Simulation summary

vdW-DF2 predicts that a Ta-on-Y substitution (TaY) in tetragonal Mg₂Y (I4₁/amd, No. 141) (1 in 8) (remark: doubtful: it includes the strain energy of another functional's geometry) has a ΔE_sub of 1.4 eV.
optB86b-vdW predicts that the (010) surface of Mg4La2PtCu (Amm2) (10.8 Å film) (remark: doubtful: it includes the strain energy of another functional's geometry) has a surface energy γ of 1.1 J/m2.
r2SCAN meta-GGA predicts that a neutral vacant As site (VAs) (site 4 of 5) in monoclinic InGaAl₃As₅ (Cm, No. 8) (30-atom cell, from the pure elements) has a defect formation enthalpy ΔH_f of 4.0 eV.
MACE-MPA-0 (machine-learned potential) gives Fe substituting for Ru in Ca2RuNiGe2 (P-4m2) (1 in 4) a ΔE_sub of 0.6 eV.
DFT-LDA predicts that Cd4MgZnS6 (P1) has a hole effective mass m_h* harmonically averaged over directions of 0.327 m_0.
GGA-PBEsol predicts that tetragonal YbNi₂Ge₂ (I4/mmm, No. 139) has a formation energy of -0.6 eV/atom.
r2SCAN meta-GGA predicts that orthorhombic LaScCo₂GeSi (Imm2, No. 44) has a B_0 of 66 GPa.
r2SCAN meta-GGA predicts that tetragonal Fr₂TaOCl₅(100) (I4mm, No. 107) (3.5 Å film) has an electron affinity (EA) of 3.4 eV.
r²SCAN+D3(BJ) predicts that orthorhombic Sc₃Rh(110) (Pnma, No. 62) (7.8 Å film) has an electronic density of states near the Fermi level (within about 0.2 eV) of 1.258 states/eV per atom.
r²SCAN+D3(BJ)-ATM gives a Cd-on-Al substitution (CdAl) (site 2 of 2) in rhombohedral Ga₂AlAs₃ (R3, No. 146) (1 in 4) (remark: doubtful) a calculated largest gap near E_F of 0.866 eV.
PET-OMAD-S (machine-learned potential) predicts that a Ta-on-vanadium substitution (Ta_V) in trigonal Hf₂VN₃ (P3̄m1, No. 164) (1 in 4) has a ΔE_sub of 0.0 eV.
PET-OMAD-S (machine-learned potential) gives Ag2ClBr (I-42d) a stiffness matrix element C44 of 6.09 GPa and a Voigt-Reuss-Hill Poisson ratio ν_VRH of 0.450.
r2SCAN meta-GGA gives a neutral Ag-on-Ni antisite defect (AgNi) (next to 1 Ag, 7 Co, 3 Cu and 1 Ni) in monoclinic Co₇Ni₂AgCu₂ (Cm, No. 8) (36-atom cell) an electronic density of states near the Fermi level (within about 0.4 eV) of 0.779 states/eV per atom, a spin polarisation of the electronic states near the Fermi level of -64.81 %, a cell spin magnetic moment of 42.93 μ_B and a highest spin moment of any atom of 2.015 μ_B.
HSE06 hybrid DFT gives a neutral N vacancy (next to 2 Al and 2 Ga) in GaAl3N4 (P-4m2) (32-atom cell) a calculated largest gap near E_F of 2.477 eV and a calculated electronic gap between occupied and empty levels of 0.000 eV. Measurements on GaAl3N4 (alloy, P63mc) find a band gap of 5.2 eV (film, doped, 295 K, photoluminescence).
GGA-PBEsol predicts that an Al-on-Ni substitution (AlNi) (site 1 of 2) in hexagonal TiNi₂ (P6₃/mmc, No. 194) (1 in 24) has a ΔE_sub of -0.8 eV.
GGA-PBEsol gives the (100) surface of Y5AsSb4 (I4/mmm) (4.3 Å film) a calculated lowest direct bandgap of 0.951 eV.